Simulation summary

Formula; Symmetry; Case; lab value; Functional; Remark; Volume [Å³/atom]
B₄P₃Sb; Amm2; -; -; r2SCAN+D3(BJ)-ATM; -; 13
WMo₂Cr; F4̄3m; -; -; hybrid DFT (HSE06); -; 15
LaAgZnAl₂; I4̄m2; -; -; hybrid DFT (HSE06); -; 21
ScSO; Cm; -; -; DFT (r2SCAN); -; 15
Bi2O2Se; I4/mmm; +1.5% biaxial strain in the (110) plane; unstrained Bi2O2Se (I4/mmm): volume 18.49 Å³/atom (diffraction); SCAN+rVV10; -; 19
ordered Hf₀.₅Ti₁.₅TaN₃; P6̄m2; -; -; DFT (r2SCAN); -; 10
ZrO₂ (zirconia); Pca2₁; -; volume 11.28 Å³/atom (diffraction); DFT (r2SCAN); doubtful: two programs disagree under PBEsol; 11
ZrTiFeAl3; R3m; -; -; DFT (r2SCAN); doubtful; 16
Zr₂N₂O; I4/mmm; -; -; LAK; -; 18
Zn₃SeTe₂; P3m1; -; -; vdW-DF-cx; -; 27
TaVWRu; P4mm; -3% uniaxial strain along [110]; -; PET-MAD-S 1.6 (machine-learned potential); -; 15
BaMgZn₂Al₂; P3̄m1; -; -; DFT (r2SCAN); -; 23